DFT results

When the (010) surface of Zn4Mg2S3Te3 (Cm) (18.5 Å thin film) is calculated with PBEsol, the ionisation energy is 5.27 eV. We ran r²SCAN+D4 on an atomically thin sheet of tetradymite-type Sb2SeTe2 (R-3m) (2-layer) and found that its ionisation energy is 4.80 eV. When the (010) surface of Cu2ClBr (Pmc21) (19.8 Å film) is calculated with LDA, the ionisation energy is 5.18 eV. When the (11-20) surface of CoYO3 (R-3c) (10.6 Å thin film) is calculated with PBE, the ionisation energy is 4.89 eV. When the (0001) surface of phenacite-type Ge3N4 (4.7 Å thin film) is calculated with PBE, the ionisation energy is 6.11 eV. We ran PBEsol on the (11-20) surface of BiCsF6 (R-3) (12.0 Å thin film) and found that its ionisation energy is 9.56 eV. We ran BLYP on an atomically thin sheet of ordered Hf0.5Zr0.5Se0.5S1.5 and found that its ionisation energy is 5.91 eV. We ran PBE+D3(BJ) on an atomically thin sheet of ordered W0.5Mo0.5SSe (Cm) (layer number N = 1) and found that its ionisation energy is 5.44 eV. We ran PBE on the (100) surface of InGaN2 (Pmn21) (8.5 Å film) and found that its ionisation energy is 5.43 eV. We ran PBE on an atomically thin sheet of 1T-PtSSe (layer number N = 1) (remark: doubtful) and found that its ionisation energy is 5.61 eV. We ran LDA on the (11-20) surface of SnGe2 (P-3m1) (H-passivated thin film, t = 6.4 Å) and found that its ionisation energy is 4.52 eV. When the (001) surface of rutile GeO2 (P4_2/mnm) (5.8 Å thin film) is calculated with PBE, the ionisation energy is 8.11 eV. We ran PBE on the (010) surface of ordered GeS0.2Se0.2Te0.6 (Cm) (8.2 Å thin film) and found that its ionisation energy is 4.88 eV. We ran r²SCAN+D3(BJ) on an atomically thin sheet of hexagonal GaTe (2-layer) and found that its ionisation energy is 5.11 eV. In experiments on GaTe (C2/m), the ionisation energy is 4.95 eV. When a sheet of MoSTe (P-3m1) (2 layers) is calculated with optB88-vdW, the ionisation energy is 6.09 eV. When the (110) surface of ZnTe (F-43m) (17.2 Å thin film) is calculated with RPBE, the ionisation energy is 5.01 eV. Measurements on it find an ionisation energy of 5.76 eV ((110) face).